First-principles data

| compound | symmetry | method | remark | V/N [Å³/atom] | expt. |
|---|---|---|---|---|---|
| rutile MnF2 | P42/mnm | PBE | - | 13.5 | volume = 13.10 Å³/atom (diffraction) |
| ZrSeS | P3m1 | B3LYP | it relaxed far from the starting structure | 42.7 | - |
| zincblende GaN | F-43m | LDA | - | 11.1 | GaN (P63mc): volume = 11.52 Å³/atom (diffraction) |
| Hf2SnC MAX phase | - | revPBE | - | 17.8 | - |
| cubic perovskite BaTiO3 | - | BLYP | - | 13.4 | volume = 12.87 Å³/atom (diffraction) |
| Eu3In2P4 | Pnnm | r²SCANh | - | 25.7 | volume = 25.59 Å³/atom (90 K, diffraction) |
| CuAl2O4 spinel | - | AM05 | - | 9.4 | volume = 9.33 Å³/atom (diffraction) |
| KNb3O8 | Cmcm | RPBE | - | 16.3 | volume = 14.91 Å³/atom (diffraction) |